First-principles data

La2Ni2Te [P-6m2] / r2SCAN+rVV10 (remark: metallic, and in good metals electrons carry most of the heat) / bulk over shear modulus 4.39 / longitudinal sound speed 3.71 km/s / transverse sound speed 1.55 km/s / mean sound speed 1.75 km/s / Debye temperature 179 K / minimum lattice thermal conductivity 0.44 W/(m K)
Nb5Ir [Cmmm] / r2SCAN (remark: metallic, and in good metals electrons carry most of the heat) / bulk over shear modulus 2.53 / longitudinal sound speed 5.53 km/s / transverse sound speed 2.82 km/s / mean sound speed 3.16 km/s / Debye temperature 364 K / minimum lattice thermal conductivity 0.93 W/(m K)
KPrGeSe4 [P2_1] / r2SCAN+rVV10 / bulk over shear modulus 1.72 / longitudinal sound speed 3.05 km/s / transverse sound speed 1.74 km/s / mean sound speed 1.94 km/s / Debye temperature 187 K / minimum lattice thermal conductivity 0.38 W/(m K)
Co2AlSi [P4/mmm] / r2SCAN (remark: metallic, and in good metals electrons carry most of the heat) / bulk over shear modulus 1.78 / longitudinal sound speed 7.53 km/s / transverse sound speed 4.27 km/s / mean sound speed 4.75 km/s / Debye temperature 638 K / minimum lattice thermal conductivity 1.8 W/(m K)
Cu8Zn [I4/mmm] / r2SCAN (remark: metallic, and in good metals electrons carry most of the heat) / bulk over shear modulus 2.87 / longitudinal sound speed 5.03 km/s / transverse sound speed 2.45 km/s / mean sound speed 2.76 km/s / Debye temperature 362 K / minimum lattice thermal conductivity 1.1 W/(m K)
NbRu6Ga5 [Cmmm] / r2SCAN (remark: metallic, and in good metals electrons carry most of the heat) / bulk over shear modulus 2.20 / longitudinal sound speed 5.99 km/s / transverse sound speed 3.18 km/s / mean sound speed 3.56 km/s / Debye temperature 441 K / minimum lattice thermal conductivity 1.2 W/(m K)
TaNbFe4 [F-43m] / r2SCAN (remark: metallic, and in good metals electrons carry most of the heat) / bulk over shear modulus 1.97 / longitudinal sound speed 5.58 km/s / transverse sound speed 3.07 km/s / mean sound speed 3.42 km/s / Debye temperature 428 K / minimum lattice thermal conductivity 1.1 W/(m K)
Ag2HgSnSe2S2 [Fmm2] / r2SCAN+rVV10 / bulk over shear modulus 4.45 / longitudinal sound speed 3.34 km/s / transverse sound speed 1.39 km/s / mean sound speed 1.57 km/s / Debye temperature 158 K / minimum lattice thermal conductivity 0.39 W/(m K)
Si64F [P-43m] / r2SCAN (remark: metallic, and in good metals electrons carry most of the heat) / bulk over shear modulus 1.63 / longitudinal sound speed 8.70 km/s / transverse sound speed 5.05 km/s / mean sound speed 5.61 km/s / Debye temperature 615 K / minimum lattice thermal conductivity 1.4 W/(m K)
Sr2HoRuO6 [P2_1/c] / r2SCAN / bulk over shear modulus 2.05 / longitudinal sound speed 6.21 km/s / transverse sound speed 3.38 km/s / mean sound speed 3.77 km/s / Debye temperature 470 K / minimum lattice thermal conductivity 1.3 W/(m K)
CuInTe2 [R3m] / r2SCAN+rVV10 / bulk over shear modulus 2.62 / longitudinal sound speed 3.53 km/s / transverse sound speed 1.78 km/s / mean sound speed 1.99 km/s / Debye temperature 191 K / minimum lattice thermal conductivity 0.41 W/(m K); vs experiment: CuInTe2 (I-42d): longitudinal speed of sound = 3.52 km/s (at room temperature, by ultrasonic pulse-echo, on a polycrystal), transverse speed of sound = 1.85 km/s (at room temperature, by ultrasonic pulse-echo, on a polycrystal), mean speed of sound = 2.072 km/s (polycrystal, 295 K, Debye average of ultrasonic pulse-echo speeds), Debye temperature = 195 K (calorimetric, specific heat)
Sc6Co2Rh [Immm] / r2SCAN (remark: metallic, and in good metals electrons carry most of the heat) / bulk over shear modulus 2.45 / longitudinal sound speed 5.27 km/s / transverse sound speed 2.71 km/s / mean sound speed 3.03 km/s / Debye temperature 339 K / minimum lattice thermal conductivity 0.84 W/(m K)
La3RhIr2Sn3 [P-62m] / r2SCAN (remark: metallic, and in good metals electrons carry most of the heat) / bulk over shear modulus 2.76 / longitudinal sound speed 3.98 km/s / transverse sound speed 1.97 km/s / mean sound speed 2.21 km/s / Debye temperature 231 K / minimum lattice thermal conductivity 0.54 W/(m K)
CaNi12B6 [R-3m] / r2SCAN (remark: metallic, and in good metals electrons carry most of the heat) / bulk over shear modulus 1.87 / longitudinal sound speed 6.85 km/s / transverse sound speed 3.83 km/s / mean sound speed 4.27 km/s / Debye temperature 591 K / minimum lattice thermal conductivity 1.7 W/(m K)
cubic perovskite CsCaF3 [Pm-3m] / r2SCAN / bulk over shear modulus 1.79 / longitudinal sound speed 4.81 km/s / transverse sound speed 2.72 km/s / mean sound speed 3.03 km/s / Debye temperature 341 K / minimum lattice thermal conductivity 0.82 W/(m K)
TaMn3Rh4 [P4/mmm] / r2SCAN (remark: metallic, and in good metals electrons carry most of the heat) / bulk over shear modulus 2.09 / longitudinal sound speed 5.47 km/s / transverse sound speed 2.96 km/s / mean sound speed 3.30 km/s / Debye temperature 402 K / minimum lattice thermal conductivity 1.1 W/(m K)